| formula | symmetry | case | functional | remark | result | measured |
|---|---|---|---|---|---|---|
| SnSi₃GeO₉ | No. 5 | - | MACE-MPA-0 (machine-learned potential) | - | K0 92 GPa | - |
| TlPSSe2 | Immm | - | HSE06 hybrid DFT | - | theoretical lowest direct band-gap energy E_dir 2.154 eV | - |
| Zr5Cd | P4/mmm | - | DFT-LDA | - | theoretical energy gap 0.00 eV | - |
| Mg₂LiAlSe₄ | No. 8 | - | DFT (PBEsol) | - | polycrystalline shear modulus in the Voigt-Reuss-Hill approximation 14.81 GPa; Young's modulus (Voigt–Reuss–Hill average) 39.76 GPa; Poisson's ratio (Voigt–Reuss–Hill average) 0.342; longitudinal acoustic velocity (polycrystalline average) 4.282 km s⁻¹; transverse acoustic velocity vT in polycrystalline form 2.096 km s⁻¹ | - |
| BaSi₆N₈O | No. 44 | biaxially strained by -1.2% in the (001) plane | DFT (PBEsol) | without LO-TO splitting | ω_max(Γ) 1152 cm⁻¹ | - |
| BaAg₂SiSe₄ | No. 121 | biaxially strained by +0.5% in the (001) plane | HISS | - | average volume per atom 26.4 Å^3/atom | - |
| HfCl₂ | No. 160 | - | HSE06+D3 | - | length of lattice vector a 3.306 angstrom; c-axis lattice parameter 19.89 angstrom; crystal density 6.601 g/cc; mean NN distance 2.559 angstrom; mean separation ⟨d⟩ between hafnium and its 6 closest neighbors 2.559 angstrom | - |
| CaZrIr₂Al | No. 119 | - | HSE12s | - | single-crystal elastic constant C33 216.7 GPa; single-crystal elastic constant C44 27.33 GPa; Poisson's ratio (Voigt–Reuss–Hill average) 0.380; longitudinal acoustic velocity (polycrystalline average) 4.406 km s⁻¹; transverse acoustic velocity vT in polycrystalline form 1.941 km s⁻¹; Debye characteristic temperature from elastic data 240.0 K | - |
| Pb4SSe2Te | P2/m | - | PET-OMat-S (machine-learned potential) | without LO-TO splitting | ω_max(Γ) 156 cm⁻¹ | - |
| ZrSeTe | No. 12 | - | r2SCAN+rVV10+SOC | - | DOS near EF (about ±0.2 eV) 0.111 states/eV per atom | - |
| Ir2ZnGe | Fm-3m | - | r2SCAN meta-GGA | - | formation enthalpy -0.19 eV/atom | - |
| Bi2ZrO5 | Cmc21 | - | HSE06 hybrid DFT | - | average volume per atom 17.3 Å^3/atom | - |
| InAu₂Sb | No. 6 | ε_[010] = +0.75%, uniaxial | r2SCAN+SOC | - | average volume per atom 21.9 Å^3/atom | - |
| LaPtIn₃ | No. 107 | biaxially strained by +1% in the (001) plane | r2SCAN+D3(BJ)-ATM+SOC | - | average volume per atom 24.6 Å^3/atom | - |
| TaWMo2N4 | P-3m1 | at 3 GPa | r2SCAN-L | - | DOS near EF (about ±0.2 eV) 0.341 states/eV per atom | - |
| Na2PdH6 | Fm-3m | +2% uniaxial strain along [001] | PET-MAD-S 1.6 (machine-learned potential) | - | ΔE vs. the undeformed cell 0.604 meV/atom; uniaxial tensile stress (negative in compression) 0.888 GPa | - |
| Sc₂AlGaW₂O₁₂ | No. 147 | - | DFT (PBEsol) | - | formation enthalpy -2.58 eV/atom | - |
| CdHgTe₂ | No. 115 | periodic 4/4 multilayer | TASK | - | theoretical energy gap 0.63 eV | - |
| Ga₄CN₂O | No. 121 | - | DFT (PBEsol) | without LO-TO splitting | ω_max(Γ) 765 cm⁻¹ | - |
| RbScO₂ | No. 194 | - | LDA (VWN) | - | theoretical energy gap 3.34 eV | - |
| RbO2Cl | Cmcm | - | HSE06 hybrid DFT | - | theoretical lowest direct band-gap energy E_dir 4.747 eV | - |
| BeCdGe2P4 | I-4 | - | DFT (PBEsol) | - | average volume per atom 19.6 Å^3/atom | - |
| Fe₃Si | No. 225 | - | LAK | - | magnetic moment 1.89 μB/atom | saturation moment per atom 1.21 μB (D0_3 (AlFe3 type), 6.5 K) |
| PbSnSe2 | R3m | - | mBJ | - | theoretical energy gap 0.94 eV | - |
| TaNb₃Ni₂ | No. 38 | biaxially strained by -2.4% in the (100) plane | r2SCAN meta-GGA | without LO-TO splitting | ω_max(Γ) 267 cm⁻¹ | - |
| In2SnSTe2 | P3m1 | - | HSE06 hybrid DFT | - | lowest Γ-point phonon frequency excluding acoustic modes (imaginary reported as negative) 39.00 cm⁻¹ | - |
| Zr₂PtPd | No. 38 | - | DFT (PBEsol) | - | DOS near EF (about ±0.2 eV) 0.548 states/eV per atom; Fermi velocity averaged over the Fermi surface 3.498 10⁵ m/s; polycrystalline shear modulus in the Voigt-Reuss-Hill approximation 47.90 GPa; Young's modulus (Voigt–Reuss–Hill average) 131.1 GPa; direction-averaged Drude plasma frequency 3.565 eV; ⟨ρλ⟩ (orientational average) 18.04 10⁻¹⁶ Ω m² | - |
| In₄PAs₂Sb | No. 82 | - | r2SCAN+rVV10 | - | average volume per atom 28.9 Å^3/atom | - |
| NiGe₂ | No. 58 | - | HISS | - | average volume per atom 14.9 Å^3/atom | - |
| Rh₂PdSi₂ | No. 127 | - | r2SCAN+rVV10 | - | formation enthalpy -0.75 eV/atom | - |
| anatase HfO₂ | - | - | r2SCANh | - | theoretical lowest direct band-gap energy E_dir 6.160 eV | HfO2 (monoclinic, P21/c): smallest direct gap 5.61 eV (powder, 300 K, diffuse reflectance) |
| BaLaIr₂Ge₆ | No. 38 | using the BaSrIr₂Ge₆ cell parameters | MACE-MPA-0 (machine-learned potential) | without LO-TO splitting | ω_max(Γ) 235 cm⁻¹ | - |